Calculated properties

| compound | symmetry | case | theory | remark | result | expt. |
|---|---|---|---|---|---|---|
| Fe₅Co₂Ni | Cmm2, #35 | +1% strain applied along the [100] axis | DFT-PBEsol | - | lattice parameter along the a axis 2.838 Å; cell length b 3.910 Å; c-axis lattice parameter 15.68 Å; calculated density 8.700 g cm⁻³; mean nearest-neighbor separation 2.410 Å; distance from iron to the closest atom in its first coordination shell 2.409 Å | - |
| Pd2AlPb3 | Fmm2 | - | PET-OMAD-S (machine-learned potential) | - | bulk modulus K 76 GPa | - |
| In2W3O12 | Pbcn | +1.5% biaxial strain in the (001) plane | DFT-PBEsol | - | atomic volume 19.3 A^3/atom | unstrained In2W3O12 (Pbcn): volume 18.38 Å³/atom (diffraction) |
| HfTaSnSe6 | P3m1 | - | rev-vdW-DF2 | - | N(E) within ~0.2 eV of EF 0.293 states/eV per atom | - |
| Ru₃Ni₂GeSi₄ | Amm2, #38 | - | GAM | - | N(E) within ~0.2 eV of EF 0.245 states/eV per atom | - |
| Ta2SnS2Se4 | P3m1 | - | vdW-DF2 | - | atomic volume 25.8 A^3/atom | - |
| VW | Pm3̄m, #221 | - | DFT (r2SCAN) | - | calculated band gap Eg 0.00 eV | - |
| ordered Mg₂Zn₀.₅Hg₀.₅As₂ | P3m1, #156 | -3% strain applied along the [0001] axis | hybrid DFT (HSE06) | - | calculated band gap Eg 0.59 eV | - |
| In4Te3 | Pnnm | -1.5% biaxial strain in the (100) plane | DFT-PBEsol | - | total energy per atom referenced to zero strain 3.308 meV atom⁻¹; average in-plane stress (tensile positive) -1.143 GPa | - |
| NbAg2 | Immm | - | WC | - | N(E) within ~0.2 eV of EF 0.558 states/eV per atom | - |
| TlSbF₆ | R3̄, #148 | at the lattice parameters of TlUF₆ | DFT (r2SCAN) | - | calculated band gap Eg 5.00 eV | - |
| Zn5HgSe3Te3 | P3m1 | at 1.5 GPa | DFT-PBEsol | - | atomic volume 25.4 A^3/atom | - |
| Cu₂CdSiSe₂Te₂ | C2, #5 | - | SevenNet-0 (machine-learned potential) | - | lowest ω_opt(Γ) (< 0 if imaginary) 35.30 cm⁻¹ | - |
| BaYCu2Sn2 | P-3m1 | - | PET-MAD-S 1.6 (machine-learned potential) | - | C44 30.87 GPa; isotropic Poisson ratio (VRH) 0.255; vL (polycrystal) 3.870 km s⁻¹; isotropic aggregate VS 2.220 km s⁻¹; Debye temperature (elastic) 249.4 K | - |
| UFe₃B₂ | P6/mmm, #191 | under biaxial strain of +3% in the (0001) plane | DFT (r2SCAN) | - | lowest ω_opt(Γ) (< 0 if imaginary) 26.62 cm⁻¹ | - |
| scheelite-type BaMoO₄ | I4₁/a, #88 | - | hybrid DFT (HSE06) | - | lattice parameter along the a axis 5.622 Å; c-axis lattice parameter 12.78 Å; calculated density 4.887 g cm⁻³; mean nearest-neighbor separation 1.928 Å; distance from barium to the closest atom in its first coordination shell 2.761 Å; longest Ba bond length in the first coordination shell 2.800 Å | a = 5.56, c = 12.76 Å (scheelite), density 4.975 g/cm³ (298 K) |
| MoV2Ge | Ama2 | - | DFT (r2SCAN) | - | N(E) within ~0.2 eV of EF 0.557 states/eV per atom | - |
| NbWC₂ | Pmm2, #25 | +1% strain applied along the [100] axis | PET-OMAD-S (machine-learned potential) | - | atomic volume 10.8 A^3/atom | - |
| In3Ag2Co2Sb3 | P3m1 | at 8 GPa | HSE12s | - | calculated band gap Eg 0.00 eV | - |
| Ta₂WSi₃C₆ | P3m1, #156 | - | DFT-PBEsol | - | calculated band gap Eg 0.00 eV | - |
| ordered Hg₀.₂₅Zn₀.₇₅S | P4̄3m, #215 | P4̄2m ordering | hybrid DFT (HSE06) | - | atomic volume 21.4 A^3/atom | - |
| Au2Ni2In2BiSb | Pm | - | DFT (r2SCAN) | - | atomic volume 20.6 A^3/atom | - |
| Sb2Ga2SSe5 | P-3m1 | +1% uniaxial strain along [11-20], other dimensions held | HSE12s | - | calculated band gap Eg 0.00 eV | - |
| WGeO₄ | P4/mmm, #123 | at 12 GPa | WC | - | N(E) within ~0.2 eV of EF 0.503 states/eV per atom | - |
| SrNb₂O₅ | Cmmm, #65 | - | HISS | - | atomic volume 12.1 A^3/atom | - |
| CaAuMg₃ | I4mm, #107 | - | MACE-MPA-0 (machine-learned potential) | without LO-TO splitting | highest optical phonon frequency at Γ 243 cm⁻¹ | - |
| ordered SnCdSe₀.₂₅S₀.₂₅Te₁.₅ | P1̄, #2 | - | PET-MAD-S 1.6 (machine-learned potential) | - | G_VRH 22.20 GPa; VRH Young's modulus 57.32 GPa; isotropic Poisson ratio (VRH) 0.291; vL (polycrystal) 3.395 km s⁻¹; isotropic aggregate VS 1.843 km s⁻¹; Debye temperature (elastic) 200.2 K | - |
| SiSe₂ | C2/c, #15 | - | hybrid DFT (HSE06) | - | atomic volume 26.0 A^3/atom | SiSe2 (Ibam): volume 28.25 Å³/atom (diffraction) |
| PtCu5Co4 | P3m1 | - | GAM | - | calculated band gap Eg 0.00 eV | - |
| SrCo₃ | R3̄m, #166 | at the lattice parameters of SrCu₃ | PBEsol+DMFT | - | largest paramagnetic-state d-shell local moment at long times 1.068 Bohr magnetons; largest equal-time local magnetic moment of any d shell 1.668 Bohr magnetons; quasiparticle mass renormalization 3.263 | - |
| half-Heusler TiPtGe | F-43m | +1.2% biaxial strain in the (110) plane | MS2 | - | calculated minimum direct energy gap 1.826 eV | - |
| PbSn2Se3 | Immm | +0.75% biaxial strain in the (001) plane | optPBE-vdW | - | total energy per atom referenced to zero strain 0.789 meV atom⁻¹; average in-plane stress (tensile positive) 0.577 GPa | - |